DFT results

We ran HSE06@PBE on a sheet of BiSbSe2Te (space group R3m) (1 layer) and found that its conduction band minimum below the vacuum level is 4.48 eV.
We ran LDA on the (100) surface of PdSe2 (space group Pa-3) (6.2 Å film) and found that its E<sub>vac</sub> − E<sub>F</sub> is 5.21 eV. In the lab, PdSe2 (puckered pentagonal layered, Pbca) shows a work function of 4.88 eV (film, 20 layers, Kelvin probe force microscopy).
We ran PBE on C<sub>3</sub>N<sub>2</sub>Nb<sub>4</sub> (space group C2/m, #12) and found that its heat of formation is -0.51 eV per atom.
When a (11-20) film of ScYN2 (about 8 Å thick) is calculated with PBEsol, the ionisation energy is 3.04 eV.
When a (010)-oriented surface of Rh2O3(II)-type aluminium oxide (t<sub>film</sub> = 9.6 Å) is calculated with PBEsol, the ionisation energy is 6.43 eV.
We ran AM05 on CaFeMnP<sub>2</sub> (space group I-4m2, #119) and found that its density of states within about 0.2 eV of the Fermi energy is 0.873 states/eV per atom.
We ran PBEsol on the neutral N vacancy (V<sub>N</sub>) in CN<sub>2</sub>Zr<sub>3</sub> (space group P-3m1, #164) (24-atom supercell) and found that its mean outward relaxation of the nearest neighbours around the defect is 0.055 Å and its greatest distance moved by any host atom is 0.060 Å.
We ran PBE on the (001) surface of KSbSe2 (space group P2/c) (18.8 Å film) and found that its ionisation energy is 4.90 eV.